formula; symmetry; system; theory; remark; top optical phonon [cm⁻¹]; experiment
iron selenide; -; 2D form, ε_biax = -0.8% in plane; PET-OMat-S (machine-learned potential); without LO-TO splitting; 322; -
cubic boron phosphide; -; ε_biax = +2.4% in the (110) plane, all other strains zero; DFT (PBEsol); without LO-TO splitting; 786; unstrained BP (zinc blende, F-43m): highest zone-centre phonon 794 cm⁻¹ (300 K, Raman scattering)
Hf2MoN3; P-3m1, trigonal; -; SevenNet-0 (machine-learned potential); without LO-TO splitting; 501; -
zirconium nitride; P6_3/mmc, hexagonal; (0001) plane strained biaxially by -3%; PET-OMAD-S (machine-learned potential); without LO-TO splitting; 630; -
gamma-CuBr; F-43m; +2% biaxial strain in the (111) plane, other dimensions held; DFT (PBEsol); without LO-TO splitting; 130; unstrained CuBr (F-43m): highest zone-centre phonon 138 cm⁻¹ (single crystal, 80 K, Raman)
RbZn4As3; P4/mmm, tetragonal; (001) plane strained biaxially by +0.75%; DFT (PBE); without LO-TO splitting; 214; -
NbS2; -; sheet, on the lattice of NbSe2; DFT (PBEsol); without LO-TO splitting; 371; -
Ag3Cu3Sn2; Amm2; -; PET-OMat-S (machine-learned potential); without LO-TO splitting; 178; -
Sn3Si5; P3m1; -; PET-MAD-S 1.6 (machine-learned potential); without LO-TO splitting; 456; -
In4Ga3AlN8; P3m1; -; MACE-MPA-0 (machine-learned potential); without LO-TO splitting; 692; -
CdI2-type magnesium bromide; P-3m1, trigonal; -; PBE+D3; without LO-TO splitting; 297; -
InBPSb; R3m, rhombohedral; -; PBE+D3(BJ); without LO-TO splitting; 690; -
ordered Mg0.5Cd0.5Se; P3m1, trigonal; -; DFT (PBEsol); without LO-TO splitting; 310; -
pyrite-type PtSb2; Pa-3; -; r2SCAN meta-GGA; without LO-TO splitting; 200; highest zone-centre phonon 202 cm⁻¹ (single crystal, 295 K, far-infrared reflectivity)
CaIn2P2; P6_3/mmc, hexagonal; -; DFT (PBEsol); without LO-TO splitting; 294; -
tantalum diselenide; -; 2D form; DFT (PBE); without LO-TO splitting; 252; -